formula; space group; theory; atomic volume [Å^3/atom]; experiment
NaBi4Te7; P-3m1; r2SCAN+rVV10; 34; -
Rb2Zn5As4; Cmcm; r2SCAN; 22; volume 22.12 Å³/atom (173 K, diffraction)
K24Ag7RhF48; P-1; r2SCAN; 16; -
BiCd2SbO6; P2_1; r2SCAN; 13; -
Cs4MgCl6; R-3c; r2SCAN+rVV10; 34; -
Sr4Ti3O10; I4/mmm; r2SCAN; 13; -
Ti2VO4; C2/m; HSE06; 11; -
orthorhombic CaTiO3; Pnma; r2SCAN; 11; volume 11.17 Å³/atom (diffraction)
SrAl2Sb2O7; R32; r2SCAN; 16; -
Sn3WO6; C2/c; r2SCAN+rVV10; 16; -
half-Heusler TbNiSb; -; r2SCAN; 21; volume 21.11 Å³/atom (diffraction)
CrTeSe; P3m1; r2SCAN+rVV10; 23; -
Mg5Zr3; P4/mmm; r2SCAN; 23; -
Ge4Te3S; Pmn21; HSE06; 27; -
Bi7Ga16MoS32; I4; r2SCAN; 25; -
Mn4Fe3Al; Immm; r2SCAN; 13; -
Ca16BiMo15O48; P1; r2SCAN+U; 12; -
Rb2HgSnSe4; I-42m; r2SCAN+rVV10; 30; -
Nb9O21(AsO4); I-4; r2SCAN+rVV10; 13; -
Mg2HfZr2; I4/mmm; r2SCAN; 23; -
TlBiS2; P2_1/c; HSE06; 30; TlBiS2 (R-3m): volume 26.59 Å³/atom (295 K, diffraction)
beta-GaSe; P63/mmc; rev-vdW-DF2; 25; volume 24.13 Å³/atom (diffraction)
SrLa8MgSi6O26; P3; r2SCAN; 14; -
LiBC; P6_3/mmc; r2SCAN; 8; -